Calculated properties

Compound & Space group & Case & experimental value & Method & Remark & Result \\
\hline
L21-TiNi$_2$Al & - & - & - & DFT-LDA & - & electronic density of states near the Fermi level (within about 0.2 eV) 0.845 states/eV per atom; mean magnitude of the group velocity on the Fermi surface 3.083 10⁵ m/s \\
TiCu intermetallic & Pnma, No. 62 & - & TiCu (amorphous): density 6.25 g/cm³ & DFT (PBEsol) & - & volumetric mass density 6.635 g/cc; mean distance to the closest neighbouring atom 2.551 Å; lattice parameter a 5.103 Å; cell length b 4.165 Å; cell length c 5.249 Å; mean distance between the copper site and the 9 closest atoms 2.603 Å \\
GaB$_2$N$_2$P & P3m1, No. 156 & - & - & DFT (PBE) & - & harmonic mean of the directional hole effective masses 0.376 m₀ \\
ScYN2 & R3m & - & - & r2SCAN0 & - & calculated bandgap 4.33 eV \\
α-Ti & P63/mmc & - & - & PET-OMAD-S (machine-learned potential) & without LO-TO splitting & ω$_{max}$(Γ) 228 cm^-1 \\
iridium oxide (IrO$_2$) & P4$_2$/mnm, No. 136 & pressure: 6 GPa & IrO2 (P42/mnm) at ambient pressure: volume 10.68 Å³/atom (diffraction) & PET-OMAD-S (machine-learned potential) & - & V/N 10.3 Å3/atom \\
AlB2-type LuB$_2$ & - & - & - & r2SCAN meta-GGA & - & phonon-limited in-plane resistivity ρ$_{ab}$ at 300 K 10.13 μΩ·cm; e-ph resistivity at 300 K (I ∥ c) 10.38 μΩ·cm; λ$_e$-ph 0.370; mean free path of electrons at 300 K 11.95 nm \\
tin zinc sulfide (SnZnS$_2$) & P$\bar{4}$m2, No. 115 & - & - & r2SCAN meta-GGA & - & volumetric mass density 4.023 g/cc; mean distance to the closest neighbouring atom 2.470 Å; lattice parameter a 3.989 Å; cell length c 6.439 Å; mean distance between the tin site and the 4 closest atoms 2.792 Å \\
YPS$_4$ & I$\bar{4}$, No. 82 & - & YPS4 (I41/acd): volume 22.47 Å³/atom (diffraction) & DFT (PBEsol) & - & V/N 22.1 Å3/atom \\
ordered Cd$_{0.5}$Zn$_{0.5}$S & P$\bar{4}$m2, No. 115 & (001) biaxial strain, ε = -1.2% & - & DFT (PBEsol) & - & frequency of the lowest Γ-point optical mode (negative values denote imaginary frequencies) 65.50 cm^-1 \\
potassium cadmium phosphide (KCdP) & P4/nmm, No. 129 & - & - & DFT (PBEsol) & - & bulk modulus 33 GPa \\
W$_2$Ta intermetallic & I4/mmm, No. 139 & - & - & EAM (force field) & - & V/N 16.4 Å3/atom \\
NaCl-type CdSe & - & - & CdSe (P63mc): volume 28.05 Å³/atom (diffraction) & CHGNet 0.3.0 (machine-learned potential) & - & V/N 24.3 Å3/atom \\
BaLi$_5$ intermetallic & P6/mmm, No. 191 & - & - & DFT-LDA & - & bulk modulus 13 GPa \\
Cu & - & - & volume 11.81 Å³/atom (diffraction) & RPBE & - & V/N 12.4 Å3/atom \\
MoGeSi & P4/nmm, No. 129 & - & - & DFT (PBE) & - & calculated bandgap 0.00 eV \\